DFT results

[DFT-r2SCAN] orthorhombic Ta₅NbMo₆ (Immm), -3% equibiaxial strain in (100): density of electronic states g(E) within roughly 0.4 eV on either side of the Fermi level = 0.659 states/eV per atom, strain energy = 34.39 meV/atom, average of the two in-plane principal stresses (tension taken as positive) = -11.70 GPa
[DFT-PBEsol] tetragonal K₂CdGeTe₄ (I4̄2m): ΔEf = -0.6 eV/atom
[DFT-PBEsol] tetragonal NdY₂O₄Cl (P4/mmm): largest single-site spin moment (m_max) = 2.756 Bohr magnetons
[LDA+U] cubic CdCoAl₄O₈ (F4̄3m): largest single-site spin moment (m_max) = 2.590 Bohr magnetons
[AM05] orthorhombic InSnBi (Pnma): density of electronic states g(E) within roughly 0.4 eV on either side of the Fermi level = 0.530 states/eV per atom
[SOGGA] tetragonal Fe₃Ir₄ (I4/mmm) (remark: doubtful: it includes the strain energy of another functional's geometry): ΔEf = 0.0 eV/atom
[DFT-PBEsol] tetragonal La₂CuAu₃Pb₄ (P4̄m2), keeping the La₂CuAu₃Sn₄ lattice: calculated bandgap = 0.0 eV
[DFT-r2SCAN] NiTaNb2W4 (C2/m): mean atomic volume = 16 Å^3/atom
[optPBE-vdW] orthorhombic Ni₂Ru₇ (Immm) (remark: doubtful: it includes the strain energy of another functional's geometry): ΔEf = 0.1 eV/atom
[MS-B86bl] orthorhombic ordered MnPd₂Si₀.₅Ge₀.₅ (Amm2), AFM, alternating (100) planes: density of electronic states g(E) within roughly 0.4 eV on either side of the Fermi level = 0.342 states/eV per atom, largest single-site spin moment (m_max) = 4.030 Bohr magnetons
[DFT-r2SCAN] trigonal In₃AlNSb₃ (P3m1): calculated bandgap = 0.0 eV
[DFT-r2SCAN] Al2O (I41/amd): mean atomic volume = 12 Å^3/atom
[DFT-HSE06] rhombohedral V₅W₂ (R3̄m): calculated bandgap = 0.0 eV
[DFT-HSE06] tetragonal ordered TiTa₀.₅Nb₀.₅Co₆ (P4/mmm), +1.6% uniaxial deformation along [100]: calculated bandgap = 0.0 eV
[DFT (LDA)] cubic ScPt₇ (Fm3̄m) (remark: doubtful): density of electronic states g(E) within roughly 0.2 eV on either side of the Fermi level = 0.957 states/eV per atom
[GLLB-SC] cubic Ne (Im3̄m): electron effective mass m* = 0.82 m_0 [measured: Ne (solid, Fm-3m): electron mass 0.5 m_e (from Wannier series of methyl iodide impurity, impurity absorption spectra)]
[DFT-r2SCAN] Co2FeGa (Fm-3m): bulk modulus K = 202 GPa
[DFT-r2SCAN] FeNi6Zn (P4/mmm): net magnetic moment μ = 0.8 μB per atom
[PET-OMat-S (machine-learned potential)] monoclinic In₃Al₂P₂N₂As (Pm), +3% uniaxial deformation along [001]: strain energy = 7.205 meV/atom, uniaxial stress σ (positive in tension) = 3.828 GPa
[DFT-PBEsol] CuTiO3 (P-1): mean atomic volume = 10 Å^3/atom
[DFT (LDA)] hexagonal FeNi₇ (P6̄m2): elastic stiffness c13 = 157.7 GPa, elastic stiffness c33 = 440.4 GPa, elastic stiffness c44 = 75.64 GPa, largest single-site spin moment (m_max) = 2.672 Bohr magnetons, MAE (positive for easy axis) = -0.003 meV/atom, magneto-crystalline anisotropy energy (MAE) per volume (positive values favour an easy axis) = -0.049 MJ/m³
[HSE06+BSE] tetragonal ordered Ga₀.₂₅Sc₀.₂₅Al₀.₅N (I4̄m2): RI at 589 nm (incl. excitons) = 2.621
[DFT-r2SCAN] perovskite CdTiO₃ (Pnma): mean atomic volume = 11 Å^3/atom [measured: CdTiO3 (Pna21): volume 11.03 Å³/atom (diffraction)]
[r2SCANh] tetragonal CsNbO₃ (P4mm): calculated bandgap = 2.9 eV